Computed values

Compound & Symmetry & Case & Theory & Remark & Result & lab value \\
\hline
Al3AgLa3Ge2 & P31m & neutral germanium vacancy defect (VGe), periodic cell with 27 atoms & r2SCAN & - & largest shift of a host atom 0.122 Å & - \\
PtS & P42/mmc & Cd substituting for Pt, 1 in 16 & LDA & - & computed widest gap near the Fermi level 0.215 eV; computed gap between filled and empty levels 0.215 eV & undoped PtS (P42/mmc): band gap = 1.4 eV (powder, diffuse reflectance) \\
NiVLaP2 & I-4m2 & calcium atom occupying a lanthanum lattice site (Ca_La), substituted fraction x = 1/5 & r2SCAN & - & density of states within about 0.4 eV of the Fermi level 0.424 states/eV per atom; spin polarisation near the Fermi level 36.36 %; net spin moment of the cell 8.896 μB; largest spin moment on one atom 1.482 μB & - \\
ZrInAgTe3 & P21/m & - & PET-OMat-S (machine-learned potential) & - & formation energy -0.54 eV/atom & - \\
Al4NP3 & Amm2 & neutral nitrogen vacancy defect (VN), 32-site supercell, all Δμ = 0 relative to the elemental phases & optB88-vdW & doubtful: it includes the strain energy of another functional's geometry & formation energy 4.01 eV & - \\
Ti3NSe & Cmcm & tellurium atom occupying a selenium lattice site (TeSe), substituted fraction x = 1/6 & MS-PBEl & doubtful: it includes the strain energy of another functional's geometry & substitution energy 1.31 eV & - \\
Y3ZnGa2 & - & (110) film, about 10 Å thick & HSE06 & doubtful: this k-mesh is coarse for a metal & work function 3.53 eV & - \\
Zn3Ta(0001) slab & P63/mmc & 6.7 Å thick & PBEsol & - & density of states within about 0.2 eV of the Fermi level 0.932 states/eV per atom & - \\
güggenite (Cu2MgO3) & - & - & r2SCAN & - & lattice constant a 4.021 Å; lattice constant b 9.351 Å; lattice constant c 3.179 Å & a = 4, b = 9.35, c = 3.19 Å (diffraction, on the paper's own axes) \\
Cr2SrP2 & I4/mmm & zirconium atom occupying a strontium lattice site (ZrSr), substituted fraction x = 1/5 & SevenNet-0 (machine-learned potential) & - & substitution energy 1.19 eV & - \\
CuAg4(001) slab & Cmcm & 4.0 Å thick & r2SCAN & doubtful: the k-mesh, or the interpolation on it, may be too coarse & density of states within about 0.2 eV of the Fermi level 0.367 states/eV per atom & - \\
NbTaSr2O6 & P4/mmm & - & LDA & - & density of states within about 0.4 eV of the Fermi level 0.225 states/eV per atom & - \\
Cu3Ni & I4/mmm & - & WC & - & density of states within about 0.2 eV of the Fermi level 0.364 states/eV per atom & - \\
GaAu4Hf(100) slab & Cmmm & 4.9 Å thick & HSE12s & - & computed band gap 0.00 eV & - \\
Ni2FeMn & Pmmm & - & r2SCAN & not the ground state & magnetic moment 1.87 μB/atom & - \\
Ag6Sr2Ba & P6/mmm & - & PET-OMat-S (machine-learned potential) & - & bulk modulus 32 GPa & - \\